Computed values

CaGe(BO3)2 (space group #148) | DFT-HSE06 | formation energy per atom -2.5 eV/atom
Pd3In (space group #221) | DFT-r2SCAN | formation energy per atom -0.5 eV/atom [observed: Pd3In (I4/mmm): formation enthalpy -212.6 kJ/mol (powder, 320 K, liquid-tin solution calorimetry)]
YZnAsO (space group #129) | DFT-r2SCAN | formation energy per atom -2.0 eV/atom
Be16Si16BiAs31 (space group C2) | r2SCANh | formation energy per atom -0.3 eV/atom
In36TcTe17Se18 (space group #156) | r2SCAN+rVV10 | formation energy per atom -0.5 eV/atom
κ-Co3AlC (space group #221) | DFT-r2SCAN | formation energy per atom -0.1 eV/atom
BaCa7Zn24O32 (space group #1), NSP calculation | B3LYP | formation energy per atom -2.0 eV/atom
Y2Cu17 (space group #166) | DFT-r2SCAN | formation energy per atom -0.1 eV/atom
Zr10Hg3Sb3 (space group #189) | DFT-r2SCAN | formation energy per atom -0.5 eV/atom
CdZn2O3 (space group #36) | DFT-r2SCAN | formation energy per atom -1.5 eV/atom
ZnSn(BO3)2 (space group R-3) | DFT-r2SCAN | formation energy per atom -2.2 eV/atom
Ti2InN (space group #194) | DFT-r2SCAN | formation energy per atom -1.2 eV/atom
Zr2PtSi2 (space group C2/m) | DFT-r2SCAN | formation energy per atom -1.1 eV/atom
Na2ZnSiSe4 (space group #82) | DFT-r2SCAN | formation energy per atom -1.0 eV/atom
Sr3Ga2O6 (space group #148) | DFT-HSE06 | formation energy per atom -2.5 eV/atom
CaGaO(BO3) (space group #37) | DFT-r2SCAN | formation energy per atom -2.7 eV/atom
Cu2ZnS3 (space group #194), NSP calculation | DFT-r2SCAN | formation energy per atom -0.3 eV/atom
ThScGe4 (space group Amm2) | DFT-r2SCAN | formation energy per atom -0.6 eV/atom
Sc2FeSi2 (space group #12) | DFT-r2SCAN | formation energy per atom -0.7 eV/atom
Th3Au4Si4 (space group #71) | DFT-r2SCAN | formation energy per atom -0.8 eV/atom
lanthanum gallium garnet (space group #230) | DFT-r2SCAN | formation energy per atom -2.7 eV/atom
Sc5SiS4 (space group #87) | r2SCAN+rVV10 | formation energy per atom -1.9 eV/atom
MgGa2GeN4 (space group #121) | DFT (LDA) | formation energy per atom -0.8 eV/atom
Ca2Co12P7 (space group #174) | DFT-r2SCAN | formation energy per atom -0.6 eV/atom
SrCaU2O8 (space group #166) | PBE0 | formation energy per atom -3.4 eV/atom
Bi2Sn2S5 (space group P-3m1) | HSE06+D3 | formation energy per atom -0.4 eV/atom
Nb3WS8 (space group #160) | r2SCAN+rVV10 | formation energy per atom -1.1 eV/atom
C2F4 (space group P21/c) | r2SCAN+rVV10 | formation energy per atom -1.3 eV/atom
Ag16Ga16Te7SeS24 (space group C2) | r2SCANh | formation energy per atom -0.6 eV/atom
Ga2GeTe4 (space group #82) | r2SCAN+rVV10 | formation energy per atom -0.2 eV/atom
Ba7Sr8Pb(O2)16 (space group P1) | DFT-r2SCAN | formation energy per atom -2.0 eV/atom
Mn2Pd4AlSn (space group #123) | DFT-r2SCAN | formation energy per atom -0.6 eV/atom